1. tetragonal bismuth dioxide (P4_2/mnm), external pressure of 4 GPa: LAK volume 15 Å³ per atom [experimental value: BiO2 (P21/m) at ambient pressure: volume 23.80 Å³/atom (298 K, diffraction)]
2. monoclinic cesium rubidium lithium bromide CsRbLi4Br6 (C2/m): PBE density 3.413 g/cm³, mean distance to the nearest neighbour 2.763 Å, lattice constant a 7.315 Å, lattice constant b 13.51 Å, lattice constant c 7.313 Å, β of the conventional cell 102.3 °
3. HfGe2TiO8 (C2/m), on the lattice of HfZr2TiO8: PBEsol (remark: doubtful) mean electronic relative permittivity 6.194, long-wavelength refractive index (mean over directions) 2.489
4. hexagonal niobium molybdenum sulfide NbMoS4 (P-6m2), -0.75% uniaxial deformation along [11-20]: optB88-vdW density of states within about 0.2 eV of the Fermi level 0.439 states/eV per atom
5. trigonal PbSSeZn (P3m1), -1.5% uniaxial deformation along [1-100]: MACE-MPA-0+D3(BJ) (machine-learned potential) energy relative to the unstrained cell 0.600 meV/atom, uniaxial stress, positive in tension -0.465 GPa
6. tetragonal lead cadmium fluoride PbCdF4 (P4/mmm), +3% uniaxial deformation along [110]: PW91 hole mass (harmonic mean over directions) 2.437 m_e
7. Ge2Ga2Te5 (P-3m1): rev-vdW-DF2 volume 27 Å³ per atom
8. tetragonal intermetallic YScPb (I4/mmm), fixed YScGe cell: r²SCAN density of states within about 0.2 eV of the Fermi level 1.085 states/eV per atom
9. indium(III) telluride, 2D sheet: PBE mean distance to the nearest neighbour 2.958 Å, height between the outermost atoms 7.087 Å, lattice constant a 4.273 Å, mean distance from the In site to its 6 nearest neighbours 3.044 Å
10. orthorhombic Cd2Cl3Hg2I5 (Pmm2), (001) biaxial strain, ε = +3%: PBE+D3(BJ) hole mass (harmonic mean over directions) 0.880 m_e, energy relative to the unstrained cell 2.811 meV/atom, mean in-plane stress, positive in tension 0.414 GPa
11. monoclinic GeSi2 (Cm), -2% uniaxial deformation along [100]: PET-MAD-S 1.6 (machine-learned potential) energy relative to the unstrained cell 3.639 meV/atom, uniaxial stress, positive in tension -2.741 GPa
12. tetragonal AsMn2Na2Sb (P4mm), [110] axis strained by +2.4%, remaining dimensions unchanged: PBEsol (remark: doubtful: the gap is so narrow that the bands may be inverted) mean electron mass 2.04 electron masses
13. 4H-silicon carbide, initialized in form 1 of P63mc: LDA density 3.259 g/cm³, mean distance to the nearest neighbour 1.877 Å, lattice constant a 3.066 Å, lattice constant c 10.04 Å, shortest distance from Si to another atom 1.876 Å [experimental value: density 3.2 g/cm³ (4H), a = 3.081, c = 10.085 Å (4H)]
14. cubic boron phosphide (F-43m), fixed BAs cell: HSE06 calculated band gap 2.3 eV [experimental value: unstrained BP (adamantine, F-43m): band gap 2.0 eV (300 K)]
15. LiBOTe (Pmm2): PBEsol calculated band gap 0.0 eV
16. face-centered cubic cobalt: r²SCAN net moment 1.8 μB per atom [experimental value: saturation moment per atom 1.7 μB (close-packed cubic)]
17. Pb2SSe (Amm2): rev-vdW-DF2 energy of formation -0.6 eV per atom
18. rhombohedral ordered Mg0.8Zn0.2O (R-3m), [0001] axis strained by -1.5%, remaining dimensions unchanged: rigid-ion Morse (force field) energy relative to the unstrained cell 2.111 meV/atom, uniaxial stress, positive in tension -4.839 GPa
19. gallium arsenide: MACE-MPA-0 (machine-learned potential) volume 24 Å³ per atom [experimental value: volume 22.59 Å³/atom (diffraction)]
20. trigonal hafnium molybdenum rhenium sulfide HfMo2ReS8 (P3m1), -1.5% uniaxial deformation along [0001]: PBE+D3(BJ) density of states within about 0.4 eV of the Fermi level 0.268 states/eV per atom, spin polarisation near the Fermi level 13.43 %, largest spin moment on one atom 0.381 μB, energy relative to the unstrained cell 1.186 meV/atom, uniaxial stress, positive in tension -1.134 GPa
21. cubic strontium ruthenium bismuth oxide Sr2RuBiO6 (Fm-3m): PET-OMat-S (machine-learned potential) (remark: not the ground state) elastic constant C11 272.0 GPa, elastic constant C12 57.68 GPa, elastic constant C44 -72.39 GPa
22. RhAl3 (Pm-3m): SCAN (remark: without LO-TO splitting) top optical phonon 354 cm⁻¹
23. orthorhombic ordered Mg0.5Zn0.5O (Pmn2_1): LDA volume 12 Å³ per atom
24. trigonal cesium platinum germanide Cs2PtGe2 (P-3m1): PBE (remark: doubtful: the gap is so narrow that the bands may be inverted) mean electron mass 0.19 electron masses